formula & space group & case & method & calculated energy gap [eV] & experimental value \\
\hline
B4Sb3P & P-43m & - & revTPSS & 0.71 & - \\
ordered Sn$_{0.25}$Si$_{0.75}$C & P3m1 & - & PBE & 1.09 & - \\
PbSi$_2$C$_3$ & P3m1 & - & HSE06@PBE & 1.19 & - \\
VPtSSe$_3$ & P3m1 & +3% shear strain between [1-100] and [0001] & HSE06 & 0.00 & - \\
wurtzite BeO & P63mc & - & GW (G₀W₀@PBE) & 10.15 & band gap 10.6 eV \\
PdPtTe$_2$ & Pmmm & +1.5% uniaxial strain along [001] & SCAN & 0.00 & - \\
wurtzite boron nitride & - & - & GW (G₀W₀@PBE) & 6.75 & BN (hexagonal, P63/mmc): band gap 6.0 eV \\
CSi$_3$ & P3m1 & +2.4% uniaxial strain along [0001] & rSCAN & 0.00 & - \\
ScBN$_2$ & Cmm2 & - & LDA & 0.00 & - \\
HfTi3Nb2N6 & P4/mmm & - & TPSS & 0.00 & - \\
Li$_2$TiWO$_6$ & R3 & -1.2% uniaxial strain along [0001] & HSE06 & 4.18 & - \\
Ge5SiN8 & Pm & +2% uniaxial strain along [001] & HSE06@PBE & 3.59 & - \\
ordered Cs$_{0.5}$Rb$_{0.5}$ & P4/mmm & +3% biaxial strain in the (100) plane & r2SCAN & 0.00 & - \\
hafnium germanate (HfGeO$_4$) & Cmmm & - & GW (G₀W₀@PBEsol) & 3.59 & - \\
GeSi3O8 & C2/m & - & PBEsol & 3.85 & - \\
CaPbNb$_2$O$_6$ & Amm2 & - & SCAN & 0.00 & - \\
As & Cmce & +3% uniaxial strain along [001], other dimensions held & PBE+D3(BJ) & 0.00 & unstrained As (black arsenic, Cmce): band gap 0.3 eV (direct, bulk) \\
GaAlO$_3$ & Cm & -1.6% biaxial strain in the (100) plane & PBE & 3.36 & GaAlO3 (alloy, R-3c): band gap 6.45 eV (film, XPS energy-loss onset) \\
CdMgSSe & R3m & - & HSE06 & 2.38 & - \\
BeSe & P42/mnm & - & HSE06@PBE & 3.77 & BeSe (F-43m): band gap 4.2 eV \\
Cs$_2$Zn$_2$Cl$_3$Br$_3$ & P$\bar{6}$m2 & +1.2% biaxial strain in the (10-10) plane & PBE0@PBE & 5.44 & - \\
La4Y2O9 & R3 & +1% biaxial strain in the (0001) plane & B3LYP+D3(BJ)-ATM & 5.83 & - \\
ordered Ga$_{0.5}$Al$_{0.5}$Sb & Pmc2$_1$ & - & MS2 & 0.73 & - \\
anti-Ruddlesden-Popper Ca$_4$Sb$_2$O & I4/mmm & -2% biaxial strain in the (001) plane & PBE0@PBE & 2.31 & - \\
Ti$_3$VC$_2$N$_2$ & Cm & -3.6% biaxial strain in the (001) plane, other dimensions held & PW91 & 0.00 & - \\
In$_2$VPO$_8$ & Amm2 & +1.2% biaxial strain in the (001) plane & HSEsol & 4.43 & - \\
vacancy-ordered double perovskite cesium hexaiodostannate(IV) & - & -1% uniaxial strain along [001] & HSE06 & 0.71 & - \\
Sn3S4Se2 & Cm & -2.25% biaxial strain in the (001) plane & GW (G₀W₀@PBE) & 1.48 & - \\
SrAl$_2$ZrO$_6$ & I$\bar{4}$2m & - & HSEsol & 4.27 & - \\
ordered Si$_{0.125}$Ge$_{0.875}$ & Pmm2 & +1.5% shear strain between [100] and [010] & HSEsol & 0.59 & - \\
face-centered cubic metallic lead & - & - & optB86b-vdW & 0.00 & band gap 0 eV (a metal, no gap) \\
elemental silicon (Si) & - & - & GW (G₀W₀@PBE) & 1.18 & band gap 1.12 eV (diamond cubic, 300 K, absorptance spectroscopy with Tauc analysis) \\